[DFT (r2SCAN)] hexagonal WC (space group P-6m2): average volume per atom = 10 Å³/atom [expt.: volume 10.38 Å³/atom (300 K, diffraction)]